Calculated properties

Calculations on SrPbTe₂ (space group No. 164) with r²SCAN+rVV10 yield a shear modulus of 24 GPa and a Young's modulus of 61 GPa.

Calculations on the (301̄) Cu₂ZnSiSe₂S₂ surface (space group No. 5) with DFT-r2SCAN yield a surface energy of 0.51 J/m².

Calculations on CuGeO₃ (copper germanate) (space group No. 148) with r²SCAN+U yield a largest atomic moment of 0.70 μB, a magnetisation of 0.00 T and a lead of parallel spins over the best other order of -32 meV per magnetic atom.

With DFT-r2SCAN, we obtain for LuAlO₃ (LuAP) (space group No. 62) a volume of 9.9 Å³ per atom.

With DFT-r2SCAN, we obtain for Nb₂Se (space group No. 12) a density of 7.15 g/cm³, an energy above competing phases of 23 meV/atom, a cohesive energy of 5.73 eV/atom and a states at Fermi level of 0.59 per eV per atom.

With DFT-r2SCAN, we obtain for the (001) surface of Al2GeS (space group I-42d) a surface energy of 0.98 J/m².

With r²SCAN+rVV10, we obtain for YZrGe2 (space group Pmn21) an energy of formation of -0.93 eV per atom.

With r²SCANh, we obtain for PdIn₇V₇O₂₈(SO₄) (space group No. 1) a net moment of 0.04 μB per atom.

Calculations on Gd3NTe3 (space group P21/c) with r²SCAN+rVV10 yield a shear modulus of 21 GPa and a Young's modulus of 56 GPa.

Calculations on BaZrP₂ (space group No. 166) with DFT-PBEsol yield an energy of formation of -1.20 eV per atom.

Calculations on TlSi₁₇Sb (space group No. 156) with DFT-r2SCAN yield a net moment of 0.00 μB per atom.

With r²SCAN+rVV10, we obtain for LiBiMgO4 (space group P4122) a bulk modulus of 102 GPa.

With DFT-r2SCAN, we obtain for Ba4Zn3Ge20 (space group Pm-3n) a net moment of 0.00 μB per atom.

With DFT-r2SCAN, we obtain for Mn₂Fe₈Hg₃ (space group No. 115) an energy of formation of 0.06 eV per atom.

Calculations on Sc4O3N2 (space group Cmcm) with DFT-r2SCAN yield a volume of 11.3 Å³ per atom.

With DFT-r2SCAN, we obtain for Sc7TiP8 (space group Fm-3m) an energy of formation of -1.63 eV per atom.

Calculations on SrLa₃Al₂Ir₂O₁₂ (space group No. 148) with DFT-r2SCAN yield an energy of formation of -2.80 eV per atom.

Calculations on KSr2Mg2O2F5 (space group I4/mmm) with r²SCAN+rVV10 yield a density of 4.13 g/cm³, an energy above competing phases of 112 meV/atom and a cohesive energy of 5.08 eV/atom.

Calculations on rock-salt InSe (space group Fm-3m) with r²SCAN+rVV10 yield an elongation of the equilibrium shape of 1, a flatness of the equilibrium shape of 1, a mean surface energy of the equilibrium shape of 0.29 J/m², a formation energy of a 5 nm particle of -0.500 eV per atom and a sphericity of the equilibrium shape of 0.95.

Calculations on SrMgSbCl (space group No. 186) with HSE06 with spin-orbit coupling where it matters, at 300 K yield a density-of-states mass of the holes in HSE06 of 0.61 mₑ.

With DFT-r2SCAN, we obtain for SrLaMgSbO₆ (space group No. 4) an energy of formation of -2.87 eV per atom.

With DFT-r2SCAN, we obtain for TiTa₂ (space group No. 136) an energy of formation of 0.04 eV per atom.

With DFT-PBEsol, we obtain for the (10-10) surface of Ti3WC4 (space group P63/mmc) a work function of 4.14 eV.

Calculations on the (101̄1) La₃Th₂Si₃C surface (space group No. 193) with DFT-r2SCAN yield a surface energy of 1.03 J/m².

With DFT-r2SCAN, we obtain for Y3BiO7 (space group Pnma) a net moment of 0.00 μB per atom.

Calculations on MgInAlSiO₆ (space group No. 4) with a fit to the RPA's screening (on r²SCAN's bands) yield an inverse range of the screening of 1.50 Å⁻¹.

Calculations on YRh2 (space group P63/mmc) with DFT-r2SCAN yield a volume of 17.6 Å³ per atom. In the lab, YRh2 (Fd-3m) shows a volume of 17.29 Å³/atom (diffraction).

Calculations on anti-Ruddlesden-Popper Ca₄P₂O with r²SCAN+rVV10 yield a shear modulus of 50 GPa and a Young's modulus of 120 GPa.

With the study of doping limits (r²SCAN+rVV10, against HSE06's band edges), we obtain for KSb₅S₈ (space group No. 7) a n-type doping limit below the conduction-band bottom of 0.51 eV and a p-type doping limit above the valence-band top of 0.42 eV.

Calculations on an interstitial hydrogen atom (Hᵢ) in CuZn₂AlSe₄ (space group No. 121) with r²SCAN, against HSE06's band edges yield a defect's donor level, below the conduction-band bottom of 0.95 eV, a defect's acceptor level, above the valence-band top of 1.29 eV, a defect's deepest level, from the nearer band edge of 0.95 eV and a formation energy of interstitial H⁺ at the valence-band top of 0.86 eV.

Calculations on Ni₁₀Co₅OsTe₃₂ (space group No. 12) with DFT-r2SCAN yield a net moment of 0.00 μB per atom.

With DFT-r2SCAN, we obtain for NaW₃C₂N₂ (space group No. 160) a shear modulus of 148 GPa and a Young's modulus of 370 GPa.